Calculated properties

With MACE-MPA-0 (machine-learned potential), we obtain for Ir3Ni3Ge2Si in P-62m a wavenumber of the lowest-lying optical phonon at the Brillouin zone centre (negative if imaginary) of 73.93 cm^-1.
With HSE06, we obtain for In2AlBAs4 in Amm2 (using the In2AlBP4 cell parameters) a wavenumber of the lowest-lying optical phonon at the Brillouin zone centre (negative if imaginary) of 33.12 cm^-1.
Calculations on TiAs2O6H2 in P-3 with rVV10 yield a volume of 12.1 Å3/atom.
Calculations on Mg2HfTiO6 in R3 with HSE06 yield a crystal density of 5.696 g/cm³, a ⟨dNN⟩ of 1.967 Å, an a-axis length of 5.179 Å, a c-axis length of 13.96 Å, an average distance d_avg from Ti to the 6 nearest atoms of 1.981 Å and an average distance d_avg from Hf to the 6 nearest atoms of 2.089 Å.
Calculations on LuScS2O6ClF in Pm with SevenNet-0 (machine-learned potential) (remark: doubtful: the cell and its end members may not have kept one structure) yield a mixing energy relative to Sc2S2O6ClF and Lu2S2O6ClF in the Pm structure of -9.565 meV/atom.
With r2SCAN+D3(BJ)-ATM, we obtain for Ca3P2O8 in C2/m (remark: without LO-TO splitting) an ω_max(Γ) of 1102 cm^-1. When Ca3P2O8 (R-3m) is measured, the highest zone-centre phonon is 1095 cm⁻¹ (powder, Raman).
With PBEsol, we obtain for Ti8Mo2NiPd in I4/mmm a formation energy from the elements of -0.20 eV per atom.
With r2SCAN+rVV10, we obtain for K2ScSbS4 in P2/m an effective mass of electrons of 0.87 m0.
Calculations on EuCuCoP2 in I-4m2 with PBEsol yield a density of electronic states g(E) within roughly 0.2 eV on either side of the Fermi level of 1.122 states/eV per atom, a spin polarization near the Fermi level of 60.90 %, a G_VRH of 77.83 GPa, an E_VRH of 193.2 GPa, an elastic stiffness c11 of 235.3 GPa and an elastic stiffness c12 of 60.76 GPa.
With r2SCAN, we obtain for Sc2YAl3N6 in P3m1 a wavenumber of the lowest-lying optical phonon at the Brillouin zone centre (negative if imaginary) of 95.85 cm^-1, an average κL at 300 K of 8.182 W/(m K), a lattice thermal conductivity perpendicular to the c axis at 300 K of 8.377 W/(m K) and an average lattice thermal conductivity of the isotopically pure crystal at 300 K of 8.184 W/(m K).
Calculations on TiRu2Al3 in P4/mmm with PBEsol (remark: without LO-TO splitting) yield an ω_max(Γ) of 360 cm^-1.
Calculations on AuAgIn2O4 in P-6m2 (under 4 GPa pressure) with r2SCAN+SOC yield a density of electronic states g(E) within roughly 0.2 eV on either side of the Fermi level of 0.102 states/eV per atom.
Calculations on AgAlSnTe3S in P1 with MACE-MPA-0+D3(BJ) (machine-learned potential) yield a polycrystalline shear wave velocity of 1.550 km/s and a Debye temperature derived from elastic moduli of 166.2 K.
Calculations on CsYIn2Br6 in R3 with PBEsol yield a directional harmonic mean hole mass ⟨1/mh*⟩⁻¹ of 0.844 m0, a G_VRH of 1.96 GPa, an E_VRH of 5.59 GPa, an elastic stiffness c11 of 17.66 GPa, an elastic stiffness c12 of 15.94 GPa and an elastic stiffness c13 of 10.40 GPa.
With r2SCAN, we obtain for YSbO3 in R3m a wavenumber of the lowest-lying optical phonon at the Brillouin zone centre (negative if imaginary) of 151.7 cm^-1, an average κL at 300 K of 7.274 W/(m K), a lattice thermal conductivity perpendicular to the c axis at 300 K of 8.162 W/(m K), a c-axis κ_lat at 300 K of 5.497 W/(m K) and an average lattice thermal conductivity of the isotopically pure crystal at 300 K of 7.296 W/(m K).
With rVV10, we obtain for rhombohedral graphite (carbon) (shear strain of +2.25% between the [1-100] and [11-20] directions) a strain energy of 6.071 meV/atom and a tangential stress of 9.691 GPa.